First-principles data

TiZrO4 (C2/m) / v2-sregTM / theoretical band gap: 3.30 eV; vs observed: TiZrO4 (alloy, Pbcn): band gap = 3.65 eV (diffuse reflectance at room temperature)
Al7P4Sb3 (R3), -3% biaxial strain in the (11-20) plane, other dimensions held / DFT-PBEsol / harmonic mean of the directional hole effective masses: 0.334 m_e / E(ε) − E(0): 24.23 meV per atom / avg. in-plane stress (+ = tension): -5.695 GPa